Na4Ge2Te5 (P-1): calculated and measured properties

### Volume
| source | value | notes |
|---|---|---|
| expt. | 31.18 Å³/atom | diffraction |
| r2SCAN | 31.27 Å³/atom | calculated |
| r2SCAN+rVV10 | 30.5 Å³/atom | calculated |